At the DFT-PBEsol level, Ta2Nb3Te4 [No. 8] shows a ΔHf of -0.32 eV/atom. According to PBEsol+D3, NaInO2 [R-3m] (-1.6% uniaxial strain along [1-100]) has a ΔE vs. the undeformed cell of 1.967 meV atom⁻¹ and a stress along the uniaxial loading direction (positive for tension) of -3.161 GPa. At the SevenNet-l3i5 (machine-learned potential) level, Mo2Co5Ni [Amm2] shows a volume per atom of 11.6 A^3/atom. At the DD-RSH-CAM level, C20H12N4S4 [No. 15] (pressure: 1 GPa) shows a calculated minimum direct band gap of 2.417 eV. According to DFT-r2SCAN, tin dioxide (SnO2) [No. 227] has an isotropic Poisson ratio (VRH) of 0.245, an isotropic aggregate VP of 5.597 km/s, an isotropic aggregate VS of 3.253 km/s and a Debye temperature (elastic) of 436.7 K. When SnO2 (P42/mnm) is measured, the Poisson's ratio is 0.29 (298 K), the longitudinal speed of sound is 7.046 km/s (single crystal, Voigt-Reuss-Hill average of ultrasonic elastic constants), the transverse speed of sound is 3.75 km/s (polycrystal, ultrasonic) and the Debye temperature is 555 K (single crystal, from elastic constants, from ultrasonic elastic constants). According to SOGGA, Ge5TeSe4 [No. 12] (pressure: 3 GPa) has a volume per atom of 21.0 A^3/atom. At the DFT-r2SCAN level, MgHf2N [No. 12] shows a crystallographic density Dx of 9.626 g/cm³, an average nearest-neighbor distance of 2.466 Å, a lattice parameter a of 5.560 Å, a lattice constant b of 3.210 Å, a cell parameter along the c axis of 7.862 Å and an angle β between the conventional lattice vectors a and c of 103.6 °. According to DFT-HSE06, Au2GeO3 [Cc] has a calculated minimum direct band gap of 1.710 eV. At the DFT-PBEsol level, Sr3VN3 [No. 63] shows a conduction-band effective mass of 0.98 mₑ. At the DFT (LDA) level, In3Al3As4Bi2 [No. 8] (remark: doubtful: it includes the strain energy of another functional's geometry) shows a ΔHf of -0.15 eV/atom. According to DFT-r2SCAN, MgFeO2 [No. 47] (remark: doubtful: it includes the strain energy of another functional's geometry) has a ΔHf of -2.11 eV/atom. At the GFN1-xTB (tight binding) level, Cu6Ge [No. 166] shows a volume per atom of 14.5 A^3/atom.